Calculated properties

zinc-blende copper(I) chloride
functional: BLYP
static dielectric constant: 12.6
experiment: static permittivity = 7.9 (γ)

NaB15 (Imma)
functional: revPBE
computed band gap: 0.00 eV

CuHgSe2O6 (P21/c)
functional: revTPSS
spin moment of Cu: 0.63 μB

Li2ZnGe (F-43m)
functional: vdW-DF2
volume: 16.1 Å³ per atom
experiment: volume = 14.28 Å³/atom (diffraction)

LiH (Fm-3m)
functional: PBE+D3
computed least direct gap: 2.90 eV

CaB3O3(OH)5·4H2O (P21/c)
functional: r2SCAN+rVV10
volume: 8.1 Å³ per atom

β-magnesium molybdate
functional: r²SCAN
cohesive energy: 5.61 eV per atom

gamma-cesium lead triiodide (Pnma)
functional: HSE06, corrected for spin-orbit coupling
computed band gap: 1.16 eV

rock-salt lead telluride (Fm-3m)
functional: PET-OMAD, Reuss's bound at 300 K, on a structure that the potential relaxed and DFT didn't
bulk modulus: 38 GPa
experiment: bulk modulus = 41 GPa (cubic, polycrystal, 293 K)

LiYF4 (I41/a)
functional: revPBE
remark: the highest of several in any direction
LO phonon at Γ: 528 cm⁻¹

vacancy-ordered double perovskite Cs2SnBr6 (Fm-3m)
functional: r²SCAN
computed band gap: 1.82 eV

Ga3Nb5 (I4/mcm)
functional: r2SCAN+D3
lattice constant a: 10.268 Å
lattice constant c: 5.024 Å
experiment: a = 10.32, c = 5.06 Å (W5Si3 type)

RuSe2 (Pa-3)
functional: BLYP
lattice constant a: 6.132 Å
experiment: a = 5.942 Å (powder, 300 K, synchrotron X-ray diffraction)

scheelite-type SrMoO4 (I41/a)
functional: revPBE
lattice constant a: 5.525 Å
lattice constant c: 12.405 Å
experiment: a = 5.38, c = 11.97 Å (scheelite type)

BaLiB9O15 (R-3c), r2SCAN-optimized structure
functional: G0W0 and the Bethe-Salpeter equation, for the lowest exciton, which may be dark or indirect
computed optical gap: 7.89 eV

AlTaNi2 (Fm-3m)
functional: GGA-PBE
formation energy: -0.46 eV per atom

orthorhombic ytterbium ferrite
functional: PBE+D3
lattice constant a: 5.458 Å
lattice constant b: 7.424 Å
lattice constant c: 5.205 Å
experiment: a = 5.557, b = 7.57, c = 5.233 Å (diffraction, on the paper's own axes)

titanium tin carbide MAX phase
functional: r²SCAN
formation energy: -0.80 eV per atom

L21 SnTiNi2
functional: rev-vdW-DF2
lattice constant a: 6.083 Å
experiment: a = 6.09 Å

hcp holmium (P63/mmc)
functional: LAK
remark: 4f moments left out
magnetic moment: 0.67 μB per atom
experiment: saturation moment per atom = 10.34 μB (magnetization)

GaAs (gallium arsenide)
functional: HSE
volume: 22.9 Å³ per atom
experiment: volume = 22.59 Å³/atom (diffraction)

andradite (Fe2Ca3Si3O12)
functional: GGA-PBE
spin moment of Fe: 3.85 μB

Na3Si17 (Fd-3m)
functional: RPBE
formation energy: 0.01 eV per atom

PtTe (R-3m)
functional: vdW-DF2
lattice constant a: 4.126 Å
lattice constant c: 21.996 Å
experiment: a = 3.963, c = 19.983 Å (ZrCl type, monoclinic structure described in idealised rhombohedral symmetry, hexagonal axes)

rock-salt NbC (Fm-3m)
functional: RPBE
remark: the same as without the splitting, since it is a metal in RPBE
highest phonon at Γ with LO-TO splitting: 505 cm⁻¹

scheelite-type europium(II) tungstate
functional: HSEsol
computed band gap: 1.92 eV

cubic tricobalt tetroxide
functional: r2SCAN+D4
remark: with HSE06's ε∞
highest phonon at Γ with LO-TO splitting: 715 cm⁻¹

CeWO4Cl (Pc)
functional: GGA-PBE
magnetic moment: 0.14 μB per atom

hexagonal CrH (P63/mmc)
functional: HSE06+D3
elastic constant C33: 183 GPa
elastic constant C44: 81.9 GPa
elastic constant C66: 91.9 GPa

InVO4 (indium vanadate) (Cmcm)
functional: r²SCAN
lattice constant a: 5.753 Å
lattice constant b: 8.529 Å
experiment: a = 5.758, b = 8.53, c = 6.587 Å (powder X-ray diffraction, on the paper's own axes)

GaPd (P213)
functional: RPBE
lattice constant a: 5.006 Å
experiment: a = 4.89 Å (powder X-ray diffraction)

Li2O (Fm-3m)
functional: revPBE
formation energy: -1.72 eV per atom
experiment: formation enthalpy = -598 kJ/mol (298 K, Kubaschewski thermochemical tables)